First-principles data

According to HSE06, Ca3Ga2O6 in I4/mmm has a theoretical band-gap energy of 3.27 eV. According to WC, tetragonal FeNi in P4₂/mmc (input structure in space group P42/mmc) has a net magnetization of 1.62 μ_B/atom. Measurements on Fe0.5Ni0.5 (alloy, Fm-3m) find a saturation moment per atom of 1.56 μB (single crystal, 300 K, disordered, volume magnetization). According to evGW@r2SCAN, cubic ordered Mg₀.₂₅Zn₀.₇₅Se in P4̄3m has a theoretical band-gap energy of 3.17 eV. At the HISS level, orthorhombic O₉V₄ in Pnma (+1.5% strain applied along the [010] axis) shows a volume of 11.7 Å³ per atom. In the lab, unstrained O9V4 (Pnma) shows a volume of 11.76 Å³/atom (diffraction). According to HSE06+D3, orthorhombic ClH₃Si in Cmc2₁ (at 1 GPa) has a volume of 14.9 Å³ per atom. According to r2SCAN+D4, C10H12As2O4 in P-1 has a theoretical minimum direct band gap of 4.132 eV. At the PBEsol level, trigonal Ca₂SrTe₃ in P3̄m1 shows a k at 193 nm of 2.417. According to PBEsol+D3, tetragonal BaNa₂Se₄Si in I4̄2m has a theoretical minimum direct band gap of 2.456 eV. At the rev-vdW-DF2 level, orthorhombic AlInS₂Se in Cmc2₁ (+1.5% isotropic strain within the (010) plane) shows a theoretical band-gap energy of 1.20 eV. According to PBEsol, monoclinic Cs₃F₂H₄K₃ in C2 (remark: doubtful) has a harmonic average of the effective mass of holes over crystal directions of 1.262 mₑ. According to HSE06, tetragonal Ba₂CuO₇Si₂ in P4̄2₁m (at 4 GPa) has a volumetric strain of -3.981 %. At the r2SCAN level, monoclinic O₈SnV₃ in P2 (+2.25% isotropic strain within the (100) plane) shows a unit-cell edge length a of 4.429 Å, a cell length b of 5.633 Å, a unit-cell edge length c of 5.049 Å, a volumetric mass density of 5.267 g/cm³, a ⟨dNN⟩ of 1.873 Å and a shortest V–neighbor distance in the first coordination shell of 1.821 Å.